(110) tetragonal Mg3Zn2O5 surface in I4/mmm, tetragonal, film 6.4 angstroms in thickness; GGA-PBE; electron affinity (EA): 2.95 eV
wurtzite CdS in P63mc, (10-10) surface, 7.1 Å film; r²SCAN+D4; electron affinity (EA): 4.16 eV; vs expt.: CdS (P63mc): electron affinity = 4.8 eV (single crystal, photoemission)
CaInAlO4 in R3m, (11-20) surface, 6.8 Å film; GGA-PBEsol; electron affinity (EA): 3.08 eV
In2Si2O7 in C2/m, (110) surface, 5.2 Å film; GGA-PBEsol; electron affinity (EA): 5.24 eV
(100) orthorhombic SiO2 surface in Pna2_1, orthorhombic, film 10.2 angstroms in thickness; GGA-PBEsol; electron affinity (EA): 4.55 eV; vs expt.: SiO2 (phase not stated): electron affinity = 0.9 eV
(100) tetragonal SnSiO4 surface in P-42_1m, tetragonal, film 9.1 angstroms in thickness; PBE0@PBE; electron affinity (EA): 4.50 eV
monoclinic InSe in C2/m, monoclinic, freestanding sheet, 1 monolayer; PBE+D3(BJ); electron affinity (EA): 3.68 eV; vs expt.: InSe (layered, R3m): electron affinity = 4.45 eV (few layers)
(110) thortveitite-type Sc2Si2O7 surface, film 15.2 angstroms in thickness; GGA-PBE; electron affinity (EA): 3.08 eV
(110) zincblende CdTe surface in F-43m, cubic, film 4.6 angstroms in thickness; GGA-PBEsol; electron affinity (EA): 3.41 eV; vs expt.: CdTe (F-43m): electron affinity = 4.28 eV
2H-GaS, freestanding sheet, 1 monolayer; PBE+D3; electron affinity (EA): 3.84 eV
(11-20) rhombohedral In3Ga2P3As2 surface in R3m, rhombohedral, film 4.1 angstroms in thickness; GGA-PBEsol; electron affinity (EA): 3.71 eV
WMoSe4 in Pmma, sheet, 4 layers; PBE+D3(BJ); electron affinity (EA): 4.00 eV